Simulation summary

CuBS2 (space group P2_1), +0.75% uniaxial strain along [001] / DFT-r2SCAN / cell volume per atom 15.8 Å³/atom
NaCl / DFT-r2SCAN / cell volume per atom 21.6 Å³/atom [experiment: volume 22.43 Å³/atom (298 K, diffraction)]
Cu6ZnO8 (space group Fm-3m) / SevenNet-l3i5 (machine-learned potential) / cell volume per atom 12.6 Å³/atom
Ag5BiO5 (space group C2/m), -0.8% biaxial strain in the (001) plane / DFT-r2SCAN / cell volume per atom 14.5 Å³/atom
Ga2YB2N5 (space group R3m) / SCAN / cell volume per atom 10.3 Å³/atom
W6CoPtNi4 (space group Amm2) / DFT-r2SCAN / cell volume per atom 13.4 Å³/atom
NdTeF (space group P4/nmm) / DFT-PBEsol / cell volume per atom 21.5 Å³/atom
Mo10B4AsP (space group I422), +1% uniaxial strain along [100] / DFT-r2SCAN / cell volume per atom 12.6 Å³/atom
U2SbN2 (space group P-3m1) / DFT (LDA) (remark: doubtful) / cell volume per atom 17.5 Å³/atom [experiment: U2SbN2 (I4/mmm): volume 18.67 Å³/atom (diffraction)]
VPt3 (space group P6_3/mmc), no spin / DFT-PBEsol / cell volume per atom 14.4 Å³/atom [experiment: VPt3 (Pm-3m): volume 14.59 Å³/atom (diffraction)]
YLuN2 (space group P-3m1), at 8 GPa / MACE-MPA-0 (machine-learned potential) / cell volume per atom 13.5 Å³/atom
VCoNiSi3 (space group R3m) / DFT-PBEsol / cell volume per atom 12.9 Å³/atom
Ni2GeS4 (space group Fd-3m), +1.5% biaxial strain in the (001) plane / r2SCAN+SOC / cell volume per atom 16.8 Å³/atom
TiGaF6 (space group R-3) / DFT-PBEsol / cell volume per atom 12.7 Å³/atom
MgHg3S4 (space group R3m), +4.5% biaxial strain in the (11-20) plane / DFT (LDA) / cell volume per atom 25.0 Å³/atom
LaGa2 (space group P6/mmm) / PET-OMat-S (machine-learned potential) / cell volume per atom 24.1 Å³/atom [experiment: volume 23.72 Å³/atom (293 K, diffraction)]